Calculations on Nb48GaSi15 (P1) with r2SCAN yield a volume per atom of 17.1 Å³/atom.
Calculations on Pt₁₅Sc₁₆VO₅₆ (R-3m) with r2SCAN yield a volume per atom of 10.9 Å³/atom.
Calculations on TlBiSe₂ (R-3m) with r2SCANh yield a volume per atom of 30.2 Å³/atom.
Measurements on Na2Mg(CO3)2 (R-3) find a volume of 10.52 Å³/atom (diffraction). With r2SCAN, we obtain for eitelite Na₂Mg(CO₃)₂ a volume per atom of 10.4 Å³/atom.
With r2SCAN+rVV10, we obtain for Sc₂Pd (Fd-3m) a volume per atom of 19.9 Å³/atom.
Calculations on NaCuTe₂ (P4/nmm) with r2SCAN yield a volume per atom of 25.9 Å³/atom.
In experiments on LiNi2P2 (I4/mmm), the volume is 13.04 Å³/atom (diffraction). With r2SCAN, we obtain for LiNi₂P₂ (I4/mmm) a volume per atom of 12.7 Å³/atom.
With r2SCAN, we obtain for La₂Ni₂Ag (Cmmm) a volume per atom of 22.0 Å³/atom.
Calculations on Mg₂Co₃O₈ (R-3m) with r2SCAN yield a volume per atom of 9.7 Å³/atom.
Calculations on Zr3TaFe8 (R3m) with r2SCAN yield a volume per atom of 14.5 Å³/atom.
With r2SCAN, we obtain for GdSbO₄ (C2/c) a volume per atom of 12.8 Å³/atom.
With r2SCAN, we obtain for HgZn3O4 (Pm) a volume per atom of 13.1 Å³/atom.
Calculations on La2SbH3 (C2/m) with r2SCAN yield a volume per atom of 18.9 Å³/atom.
With r2SCAN, we obtain for Zr2TcAu (Fm-3m) a volume per atom of 18.8 Å³/atom.
With r2SCAN, we obtain for SmNiSi3 (I4mm) a volume per atom of 16.1 Å³/atom.
With r2SCAN, we obtain for Gd₃Sc₂Al₃O₁₂ (P1) a volume per atom of 10.7 Å³/atom.
With r2SCAN, we obtain for Pd₄Ag₃ (Immm) a volume per atom of 15.9 Å³/atom.
Calculations on BiScTeO6 (P-31c) with r2SCAN+rVV10 yield a volume per atom of 13.4 Å³/atom.
Calculations on ZrRuAs (P-62m) with r2SCAN yield a volume per atom of 16.4 Å³/atom.
With r2SCAN, we obtain for AgIn3P2Te2 (P-4m2) a volume per atom of 29.6 Å³/atom.
Calculations on Ba₂AlSe₄ (P2₁/c) with r2SCAN+rVV10 yield a volume per atom of 30.3 Å³/atom.
Calculations on CuNiS₂ (R3m) with PBEsol yield a volume per atom of 14.6 Å³/atom.
Calculations on ordered Mg₀.₈Cd₀.₂Te (I-4) with r2SCAN+rVV10 yield a volume per atom of 33.6 Å³/atom.
Calculations on ordered Mg₀.₈Hg₀.₂S (R3m) with r2SCAN+rVV10 yield a volume per atom of 23.1 Å³/atom.